First-principles data

DFT (LDA) gives Sn1 Te2 Zn1 in #156 (remark: without LO-TO splitting) a highest optical phonon frequency at Γ of 217 cm⁻¹.

r2SCAN0 gives Br4 Cd1 V1 in #12 a largest on-site spin moment of 2.737 μB.

r2SCAN+rVV10 gives Rh2 Zr1 in #194 a formation enthalpy of -0.79 eV/atom.

PET-MAD-S 1.6+D3(BJ) (machine-learned potential) gives Ag2 C6 Cu1 K3 in #12 a volume per atom of 22.7 Å^3/atom.

DFT (r2SCAN) gives Al1 N6 Sc4 Y1 in #164 a formation enthalpy of -1.97 eV/atom.

r2SCAN+rVV10 predicts that Cu1 Pt1 W1 in #107 has a formation enthalpy of -0.04 eV/atom.

hybrid DFT (HSE06) predicts that Hf2 N1 Pb1 in #194 (remark: without LO-TO splitting) has a highest optical phonon frequency at Γ of 525 cm⁻¹.

DFT (r2SCAN) gives bronze-phase titania a volumetric mass density of 3.699 g/cc, a mean nearest-neighbor separation of 1.856 Å, an a-axis lattice constant of 12.21 Å, a b-axis length of 3.744 Å, a lattice parameter c of 6.560 Å and a conventional unit-cell parameter β of 107.0 °. When it is measured, the density is 3.73 g/cm³ (TiO2(B), monoclinic) and a = 12.179, b = 3.741, c = 6.525 Å (powder, diffraction, on the paper's own axes).

DFT (r2SCAN) predicts that C1 N4 Ti2 V3 in #187 has a shear sound speed (polycrystalline) of 5.520 km/s and a Debye temperature derived from elastic moduli of 873.1 K.

PET-OMAD-S (machine-learned potential) predicts that Al4 As3 Ga2 N3 in #25 (remark: without LO-TO splitting) has a highest optical phonon frequency at Γ of 604 cm⁻¹.

PET-MAD-S 1.6 (machine-learned potential) predicts that As1 Ga1 In1 Sb1 in #160 has a formation enthalpy of -0.27 eV/atom.

r2SCAN+rVV10 predicts that Nb2 Pd1 in #69 (+0.5% isotropic strain within the (100) plane) has a volume per atom of 16.7 Å^3/atom.

DFT (r2SCAN) gives chalcopyrite magnesium silicon arsenide (+3% isotropic strain within the (001) plane) a lowest zone-center optical phonon frequency (negative if imaginary) of 89.31 cm⁻¹.

DFT (r2SCAN) gives Sr3Ca3As4P2 in P-62m a formation enthalpy of -1.28 eV/atom.

MS0 predicts that Ge1 Y1 Zr1 in #129 has a D(E) averaged from about 0.2 eV below to about 0.2 eV above EF of 0.752 states/eV per atom.

DFT-PBEsol gives magnesium sulphide in #136 a volume per atom of 23.5 Å^3/atom. As measured, MgS (Fm-3m) has a volume of 17.61 Å³/atom (diffraction).